Calculated properties

Within r²SCAN, B2GaLuO6 (R-3) (+1.5% biaxial strain in the (0001) plane) is found to have a harmonic mean of the directional hole effective masses of 1.950 mₑ, an E(ε) − E(0) of 4.994 meV atom⁻¹ and a half-trace of the in-plane stress tensor (compression negative) of 5.777 GPa. B20 AlPt (+0.5% uniaxial strain along [110]) was studied in HSE06, where its N(E) within ~0.2 eV of E_F equals 0.155 states/eV per atom, its E(ε) − E(0) equals 0.241 meV atom⁻¹ and its longitudinal stress in uniaxial tension (+) or compression (−) equals 1.101 GPa. Hf2PtSe10Zr2 (P3m1) (+0.75% uniaxial strain along [11-20]) was studied in r²SCAN+rVV10, where its strain averaged over the two transverse directions equals -0.171 %. Within PBEsol, SbGaO3 (R3m) (remark: doubtful) is found to have a harmonic mean of the directional hole effective masses of 1.515 mₑ. Within PET-MAD-S 1.6+D3(BJ) (machine-learned potential), gallium tantalate (P1) is found to have a G_VRH of 54.15 GPa, an E_Hill of 147.3 GPa, a Poisson's ratio from the Hill-averaged bulk and shear moduli of 0.360, a longitudinal sound velocity v_l (polycrystalline) of 5.958 km/s, a transverse sound velocity v_t of the polycrystalline aggregate of 2.789 km/s and an elastic-constant Debye temperature T_D of 402.7 K. Within MACE-MPA-0 (machine-learned potential), ordered Ba2HgAs0.5P1.5 (P1) (P1 order with 38% unlike pairs) is found to have a formation energy from the elements of -0.81 eV/atom. Experiment gives unstrained Bi2Se3 (R-3m) a volume of 28.38 Å³/atom (diffraction). rhombohedral Bi2Se3 (R-3m) (+1% uniaxial strain along [11-20]) was studied in GFN1-xTB (tight binding), where its volume equals 25.8 Å^3/atom. C12H12S4 (P21/c) (at 4 GPa) was studied in DD-RSH-CAM, where its calculated minimum direct band gap equals 2.616 eV. Al4Lu2NiSi2 (I4/mmm) was studied in PBEsol+SOC, where its N(E) within ~0.2 eV of E_F equals 0.319 states/eV per atom. Within PET-OMAD-S (machine-learned potential), LaAg6Si2 (P4/mmm) is found to have a bulk elastic modulus of 100 GPa. Ga3La2Ni4Zn (P-4m2) (+2.4% uniaxial strain along [110], other dimensions held) was studied in r²SCAN (remark: doubtful), where its E(ε) − E(0) equals 2.856 meV atom⁻¹. Within LDA, Ge2NiPd2W (P-4m2) (at 6 GPa) is found to have a N(E) within ~0.2 eV of E_F of 0.982 states/eV per atom. Within r²SCAN+rVV10, CuO3Sn2 (P21/m) is found to have a volume of 17.0 Å^3/atom. Within PET-MAD-S 1.6 (machine-learned potential), TaW7 (P4/mmm) is found to have a bulk elastic modulus of 221 GPa. AsBaCu (I41md) was studied in MACE-MPA-0 (machine-learned potential), where its softest optical mode frequency at q = 0 (negative if unstable) equals 60.71 cm-1. sodium titanium disulfide (P-3m1) was studied in revTPSS, where its formation energy from the elements equals -1.41 eV/atom. Within PBEsol, BO2SeY (Cmc21) is found to have a softest optical mode frequency at q = 0 (negative if unstable) of 76.10 cm-1. Within r²SCAN, FeZn6 (Fm-3m) is found to have a net magnetization of 0.20 μ_B/atom. Within SevenNet-l3i5 (machine-learned potential), HfPdCu (I4mm) (-1.5% biaxial strain in the (110) plane, other dimensions held) is found to have an E(ε) − E(0) of 8.921 meV atom⁻¹ and a half-trace of the in-plane stress tensor (compression negative) of -6.292 GPa. Within OFR2, Cl2F6Fe (R-3) (on the lattice of OsCl2F6) is found to have a degree of spin polarisation around E_F of 93.95 % and a largest on-site spin moment of 2.277 μ_B. Within PBEsol, Co2Al2Sn (P-3m1) is found to have a volume of 14.6 Å^3/atom. Within MS-PBEl, Al5Co4Cu (P4/mmm) is found to have a N(E) within ~0.2 eV of E_F of 0.358 states/eV per atom. barium orthovanadate (R-3m) (+1% uniaxial strain along [1-100]) was studied in PBEsol, where its optical transition energy (median) equals 7.420 eV, its E(ε) − E(0) equals 0.297 meV atom⁻¹ and its longitudinal stress in uniaxial tension (+) or compression (−) equals 0.765 GPa. Within r²SCAN, CoCuAl (P3m1) is found to have a N(E) within ~0.2 eV of E_F of 0.465 states/eV per atom, a degree of spin polarisation around E_F of -29.83 %, a G_VRH of 75.64 GPa, an E_Hill of 193.1 GPa, an elastic constant C11 of 252.9 GPa and an elastic constant C12 of 92.17 GPa.